First-principles data

Task: estimate the PET-OMAD-S (machine-learned potential) result for NbRh5 [Cmmm] (remark: without LO-TO splitting).
Answer: top zone-centre optical mode 241 cm-1

Task: estimate the PET-MAD-S 1.6+D3(BJ) (machine-learned potential) result for LaOBr [P4/nmm].
Answer: mean atomic volume 21.1 Å³/atom
When it is measured, the volume is 21.31 Å³/atom (diffraction).